Computed values

Sn<sub>2</sub>CO<sub>2</sub>, sheet, +1.5% biaxial strain in its plane by WC => frequency of the lowest Γ-point optical mode (negative values denote imaginary frequencies) 108.4 cm^-1
SrPbSn<sub>2</sub>O<sub>6</sub> (Pmm2) by DFT-PBEsol => frequency of the lowest Γ-point optical mode (negative values denote imaginary frequencies) 48.70 cm^-1
Hf<sub>2</sub>PtZn (P4mm) by MACE-MPA-0 (machine-learned potential) => frequency of the lowest Γ-point optical mode (negative values denote imaginary frequencies) 84.95 cm^-1
NbMoS2Se2 (Cm) by GFN1-xTB (tight binding) => frequency of the lowest Γ-point optical mode (negative values denote imaginary frequencies) 92.15 cm^-1
TiNbC<sub>2</sub> (P4/mmm) by r2SCAN+rVV10 => frequency of the lowest Γ-point optical mode (negative values denote imaginary frequencies) 264.7 cm^-1
cubic perovskite caesium cadmium fluoride (Pm-3m) by DFT-PBEsol => frequency of the lowest Γ-point optical mode (negative values denote imaginary frequencies) 75.98 cm^-1, ⟨ε<sub>∞</sub>⟩ 2.706, polarization-averaged long-wavelength refractive index 1.645, birefringence (n<sub>e</sub> − n<sub>o</sub>) 0.000
ordered GaTe<sub>0.5</sub>Se<sub>0.5</sub>, sheet by DFT-PBE => frequency of the lowest Γ-point optical mode (negative values denote imaginary frequencies) 48.16 cm^-1
ordered In<sub>0.5</sub>Ga<sub>0.5</sub>Sb (P3m1), -1% biaxial strain in the (0001) plane by DFT-PBEsol => frequency of the lowest Γ-point optical mode (negative values denote imaginary frequencies) 29.43 cm^-1
ordered Al<sub>0.5</sub>Ga<sub>0.5</sub>As (P-4m2), on the lattice of AlGaP2 by PET-OMAD-S (machine-learned potential) => frequency of the lowest Γ-point optical mode (negative values denote imaginary frequencies) 47.04 cm^-1
BaPbO<sub>2</sub> (R-3m) by r2SCAN+rVV10 => frequency of the lowest Γ-point optical mode (negative values denote imaginary frequencies) -152.6 cm^-1
Cs3BrI2 (I4/mmm), -2.25% biaxial strain in the (001) plane by DFT-PBEsol => frequency of the lowest Γ-point optical mode (negative values denote imaginary frequencies) 16.46 cm^-1, ⟨ε<sub>∞</sub>⟩ 2.876
hcp Al (P63/mmc), +3% shear strain between [1-100] and [11-20] by PET-OMAD-S (machine-learned potential) => frequency of the lowest Γ-point optical mode (negative values denote imaginary frequencies) 128.0 cm^-1
gamma′-trinickel aluminide by DFT-PBEsol => frequency of the lowest Γ-point optical mode (negative values denote imaginary frequencies) 212.2 cm^-1
Ge3Si (R-3m), +1.5% biaxial strain in the (0001) plane, other dimensions held by Tersoff (force field) => frequency of the lowest Γ-point optical mode (negative values denote imaginary frequencies) 74.91 cm^-1
hexagonal InGaO3 (P63/mmc), at 1.5 GPa by DFT-PBEsol => frequency of the lowest Γ-point optical mode (negative values denote imaginary frequencies) 82.62 cm^-1, ⟨ε<sub>∞</sub>⟩ 4.509, polarization-averaged long-wavelength refractive index 2.123
niobium monophosphide (NbP) (I4<sub>1</sub>md) by PET-MAD-S 1.6 (machine-learned potential) => frequency of the lowest Γ-point optical mode (negative values denote imaginary frequencies) 177.1 cm^-1
ordered Ga<sub>0.75</sub>Al<sub>0.25</sub>As (I-42m), +3% uniaxial strain along [100], other dimensions held by MACE-MPA-0 (machine-learned potential) => frequency of the lowest Γ-point optical mode (negative values denote imaginary frequencies) 86.00 cm^-1
ordered Hf<sub>0.5</sub>Zr<sub>0.5</sub>O<sub>2</sub> (P-4m2), -1% biaxial strain in the (001) plane by SevenNet-0+D3(BJ) (machine-learned potential) => frequency of the lowest Γ-point optical mode (negative values denote imaginary frequencies) 81.08 cm^-1
Ni2GeSi (P21/m) by PET-OMat-S (machine-learned potential) => frequency of the lowest Γ-point optical mode (negative values denote imaginary frequencies) 120.3 cm^-1
YGaN<sub>2</sub> (P-4m2), on the lattice of ScGaN2 by SevenNet-l3i5 (machine-learned potential) => frequency of the lowest Γ-point optical mode (negative values denote imaginary frequencies) 145.6 cm^-1
ordered GaP<sub>0.75</sub>As<sub>0.25</sub> (P-4m2), -1.6% biaxial strain in the (001) plane by SevenNet-l3i5 (machine-learned potential) => frequency of the lowest Γ-point optical mode (negative values denote imaginary frequencies) 73.91 cm^-1
YSc<sub>2</sub>InN<sub>4</sub> (P4/mmm) by MACE-MPA-0 (machine-learned potential) => frequency of the lowest Γ-point optical mode (negative values denote imaginary frequencies) 98.12 cm^-1
cassiterite (tin(IV) oxide), +3.6% biaxial strain in the (001) plane, other dimensions held by PET-OMat-S+D3(BJ) (machine-learned potential) => frequency of the lowest Γ-point optical mode (negative values denote imaginary frequencies) 136.9 cm^-1
Cd<sub>2</sub>ZnS<sub>2</sub>Se (I-4m2), -0.5% biaxial strain in the (001) plane by DFT (LDA) => frequency of the lowest Γ-point optical mode (negative values denote imaginary frequencies) 37.72 cm^-1
ordered In<sub>0.25</sub>Ga<sub>0.75</sub>N (P3m1) by DFT-PBEsol => frequency of the lowest Γ-point optical mode (negative values denote imaginary frequencies) 75.84 cm^-1
KCaZrBiO<sub>6</sub> (F-43m) by DFT-PBEsol => frequency of the lowest Γ-point optical mode (negative values denote imaginary frequencies) -194.2 cm^-1
Cd4HgSe5 (I-4m2) by Stillinger-Weber (force field) => frequency of the lowest Γ-point optical mode (negative values denote imaginary frequencies) 46.71 cm^-1
hexagonal trisodium antimonide by DFT-r2SCAN => frequency of the lowest Γ-point optical mode (negative values denote imaginary frequencies) 47.46 cm^-1
1T-TiSSe (P3m1) by rVV10 => frequency of the lowest Γ-point optical mode (negative values denote imaginary frequencies) 115.1 cm^-1
hexagonal germanium(IV) oxide, +1% biaxial strain in the (0001) plane by DFT-PBEsol => frequency of the lowest Γ-point optical mode (negative values denote imaginary frequencies) 112.1 cm^-1, ⟨ε<sub>∞</sub>⟩ 3.146, polarization-averaged long-wavelength refractive index 1.774, birefringence (n<sub>e</sub> − n<sub>o</sub>) 0.027 [lab value: unstrained GeO2 (P42/mnm): electronic permittivity 4.1 (in the basal plane); unstrained GeO2 (hexagonal, P3121): size of the birefringence 0.04; unstrained GeO2 (quartz, P3121): refractive index 1.735]
anatase-type zirconium(IV) oxide (I4<sub>1</sub>/amd) by BLYP => frequency of the lowest Γ-point optical mode (negative values denote imaginary frequencies) 135.8 cm^-1, ⟨ε<sub>∞</sub>⟩ 4.383, polarization-averaged long-wavelength refractive index 2.094, birefringence (n<sub>e</sub> − n<sub>o</sub>) -0.045 [lab value: ZrO2 (phase not stated): electronic permittivity 4.8 (from refractive index squared), refractive index 2.2 (at 633 nm), size of the birefringence 0.07]
Sn3N4 (I-43d) by PET-OMAD-S (machine-learned potential) => frequency of the lowest Γ-point optical mode (negative values denote imaginary frequencies) 78.21 cm^-1